With PBEsol, we obtain for tetragonal CrCo₂Ge (chromium cobalt germanide) [P4/mmm, tetragonal] (at 6 GPa) a volume of 11.1 Å^3/atom.

Calculations on triclinic BiNbO₄ (bismuth orthoniobate) [P-1, triclinic] (biaxially strained by +0.5% in the (010) plane) with PET-OMat-S (machine-learned potential) yield a volume of 14.3 Å^3/atom. Measurements on unstrained BiNbO4 (P-1) find a volume of 13.55 Å³/atom (diffraction).

With PET-OMat-S (machine-learned potential), we obtain for rhombohedral Cr₂Hf₂C₃ (chromium hafnium carbide) [R3m, rhombohedral] (ε_biax = +2% in the (10-10) plane, all other strains zero) an energy difference ΔE with respect to the unstrained lattice of 12.51 meV per atom and a mean in-plane normal stress in the tension-positive convention of 7.981 GPa.

With r2SCAN+D3(BJ)-ATM+SOC, we obtain for orthorhombic La-Pd-Cd compound La₃Pd₄Cd₄ [Immm, orthorhombic] a mean density of states in a window of roughly ±0.4 eV centred on E_F of 0.555 states/eV per atom.

Calculations on Ag3Co3Al [R3m] (spins ferromagnetic) with AM05 yield a net spin moment of 0.48 Bohr magnetons per atom.

Calculations on cubic Ir-Ni compound Ir₇Ni [Fm-3m, cubic] with SevenNet-0 (machine-learned potential) yield a bulk modulus of 333 GPa.

Calculations on tetragonal Ti-Ru-Ni-Al compound Ti₄Ru₂NiAl₉ [P4mm, tetragonal] with PBEsol yield an elastic constant C33 of 186.1 GPa, an elastic constant C44 of 101.6 GPa, a VRH Poisson's ratio of 0.288, an aggregate compressional wave velocity V_P of 6.839 km s⁻¹, an isotropic aggregate V_S of 3.734 km s⁻¹ and a Debye temperature from elastic constants of 507.2 K.

Calculations on cubic SiC₂N₄ [Pn-3m, cubic] (biaxially strained by +1.2% in the (111) plane) with LDA yield a calculated minimum direct band gap of 4.237 eV.